{"formula": "monoclinic C₆H₄N₂O", "sg": "P2₁/c", "case": "at a pressure of 2 GPa", "expt.": "C6H4N2O (P21/c) at ambient pressure: volume 10.66 Å³/atom (295 K, diffraction)", "xc": "HSE06+D3", "volume per atom [Å^3/atom]": 9}